At the HSE06 level, In2MgO4 (space group Cmcm) shows a calculated smallest direct gap of 3.143 eV.

At the HISS level, AsF4K (space group C2) shows a calculated band gap of 7.03 eV.

According to PBEsol, Cs5Rb3Te4 (space group Pm) has a formation energy of -1.01 eV/atom.

At the r²SCAN level, L10 CoPt (space group P4/mmm) (-2% uniaxial strain along [001]) (remark: without LO-TO splitting) shows a highest zone-center phonon of 215 cm-1.

According to LDA, Ti4ZnCoN2 (space group Amm2) has a calculated band gap of 0.00 eV.

According to PET-OMat-S (machine-learned potential), MgAuZn2 (space group I-4m2) has an elastic constant C44 of 28.41 GPa, a Poisson's ratio (Hill average) of 0.387, a longitudinal speed of sound in a polycrystal of 3.441 km/s, a transverse speed of sound in a polycrystal of 1.479 km/s and an elastic Debye temperature of 195.3 K.

At the r²SCAN level, GaIn4P4Sb (space group R3m) shows a lowest optical phonon at the zone centre (negative if imaginary) of 30.13 cm⁻¹.

At the HSE06 level, Pb3Zn3TeSe5 (space group Cm) shows a calculated band gap of 1.03 eV.

In the lab, CCsFO3Pb (P-6m2) shows a highest zone-centre phonon of 1407 cm⁻¹ (vibrational spectroscopy). At the PBEsol+SOC level, CCsFO3Pb (space group P-6m2) (remark: without LO-TO splitting) shows a highest zone-center phonon of 1407 cm-1.

At the PBEsol level, BeCN2 (space group I-42d) shows a calculated smallest direct gap of 4.327 eV.

According to HSE06, AsNbZr (space group I4/mmm) has a density of states within about 0.2 eV of the Fermi level of 0.472 states/eV per atom.

According to r²SCAN, Ge7SiSn2 (space group Cm) has a volume of 24.7 Å³/atom.

According to PET-OMAD-S (machine-learned potential), CaAgAs (space group I4/mmm) has a lowest optical phonon at the zone centre (negative if imaginary) of 75.06 cm⁻¹.

At the r2SCAN+rVV10 level, Ge2SeTe (space group R3m) (+1.5% [1-100] uniaxial strain) shows a lattice constant c of 23.77 Å, a density of 5.426 g/cm³, a mean distance to the nearest neighbour of 2.679 Å, a shortest distance from Ge to its first shell of neighbours of 2.603 Å, a longest distance from Ge to its first shell of neighbours of 2.773 Å and a mean transverse strain of -0.535 %.

At the rev-vdW-DF2 level, AgO3Ta (space group C2/m) (biaxial ε∥ = +1.6%, (010) plane) shows a calculated band gap of 1.75 eV.

According to HSE06, Sc2TiN2 (space group Immm) (on the lattice of Sc2ZrN2) has a calculated band gap of 0.00 eV.

According to r2SCAN+rVV10, MoNNb (space group P4/nmm) has a formation energy of -0.95 eV/atom.

According to PBEsol, Mg2Hf2Pd (space group I4/mmm) has a lowest optical phonon at the zone centre (negative if imaginary) of 68.71 cm⁻¹.

At the HSE06 level, CuHf2Ir (space group Fm-3m) shows a formation energy of -0.63 eV/atom.

At the PBEsol level, Al2Ga3P3Se3 (space group Pm) (remark: doubtful) shows a mean electronic relative permittivity of 8.614 and a long-wavelength refractive index (mean over directions) of 2.935.

At the HSE06 level, GaLaOSe2 (space group Pbcm) shows a formation energy of -1.96 eV/atom.

At the HSEsol level, CoSnCl5F (space group P1) shows a calculated band gap of 3.43 eV.

At the vdW-DF2 level, MnTe4Zn3 (space group P-42m) shows a hole mass (harmonic mean over directions) of 0.329 m_e and a largest spin moment on one atom of 4.113 μB.

According to rVV10, Nb3O8Se (space group C2/m) has a density of states within about 0.4 eV of the Fermi level of 0.616 states/eV per atom.

At the PET-MAD-S 1.6 (machine-learned potential) level, Li4SrSb2 (space group R-3m) (remark: without LO-TO splitting) shows a highest zone-center phonon of 381 cm-1.

According to r²SCAN, AgSrZn (space group P4/nmm) (with the lattice vectors of SrPtZn) has a calculated band gap of 0.00 eV.

At the PBEsol level, HfMo4Sc (space group F-43m) (pressurized to 2.5 GPa) shows a volume of 17.3 Å³/atom.

According to SevenNet-0 (machine-learned potential), Ag2CdCe (space group Fm-3m) (remark: without LO-TO splitting) has a highest zone-center phonon of 95 cm-1.

At the r2SCAN+SOC level, Mg5Pd3ScZn3 (space group Imm2) shows a density of states within about 0.4 eV of the Fermi level of 0.375 states/eV per atom.

At the HSE06 level, GaN2Sc (space group Cm) shows a shortest distance from Sc to its first shell of neighbours of 2.046 Å and a longest distance from Sc to its first shell of neighbours of 2.187 Å.

At the WC level, CoRu7 (space group Fm-3m) shows a calculated band gap of 0.00 eV.

At the r²SCAN level, Br4Cu2Zn (space group I-42m) shows a lowest optical phonon at the zone centre (negative if imaginary) of 50.23 cm⁻¹, a mean electronic relative permittivity of 4.196 and a long-wavelength refractive index (mean over directions) of 2.048.